formula, space group, system, functional, result, experiment
K3S2O, P3, -0.8% biaxial strain in the (0001) plane, SevenNet-l3i5 (machine-learned potential), total energy per atom referenced to zero strain 0.513 meV per atom; average of the two in-plane principal stresses (tension taken as positive) -0.383 GPa, -
LiInSe2, P-4m2, -, PBEsol, lowest optical-branch frequency at the BZ center (negative for an imaginary mode) 59.04 1/cm, -
tetragonal Sn2TiN2O, I4/mmm, -, PBEsol, mass density 6.874 g/cc; average nearest-neighbour interatomic distance 2.123 Å; lattice parameter a 3.016 Å; c lattice constant 17.49 Å; mean distance between the tin site and the 6 closest atoms 2.525 Å, -
WSSe, P-6m2, -1% biaxial strain in the (0001) plane, GFN1-xTB (tight binding), computed minimum vertical band gap 1.409 eV, "WSSe (alloy, P63/mmc): optical gap 1.77 eV (1 layer, micro-photoluminescence peak)"
monoclinic GeSi5N8, Pm, (100) in-plane biaxial strain of -2.4%, PET-MAD-S 1.6 (machine-learned potential), total energy per atom referenced to zero strain 17.98 meV per atom; average of the two in-plane principal stresses (tension taken as positive) -11.62 GPa, -
tetragonal Fe3Ni2, P4/mmm, (001) in-plane biaxial strain of -2%, PET-OMat-S (machine-learned potential), total energy per atom referenced to zero strain 6.970 meV per atom; average of the two in-plane principal stresses (tension taken as positive) -5.055 GPa, -
cubic Ga4Sb3Bi, P-43m, (001) in-plane biaxial strain of +1.6%, PET-OMAD-S (machine-learned potential), total energy per atom referenced to zero strain 2.840 meV per atom; average of the two in-plane principal stresses (tension taken as positive) 0.969 GPa, -
cubic AgAu2Bi, F-43m, -, PBE, D(E) averaged from about 0.2 eV below to about 0.2 eV above EF 0.402 states/eV per atom; mean Fermi velocity ⟨vF⟩ 9.986 10⁵ m/s, -
orthorhombic Ni2GeSi, Pmn21, uniaxially strained by -1.2% along [001], PBE, d_max from Ge to its first coordination shell 2.781 Å; mean lateral strain ε_lat 0.368 %, -
cubic Al2SbAs, F-43m, -, PBEsol, average volume per atom 26.0 Å³ per atom, -
CsMgF3, Pm-3m, -, LDA, static dielectric constant κ 6.7, -
orthorhombic Cd4HgS5, Imm2, (001) in-plane biaxial strain of +2%, Stillinger-Weber (force field), average volume per atom 25.5 Å³ per atom, -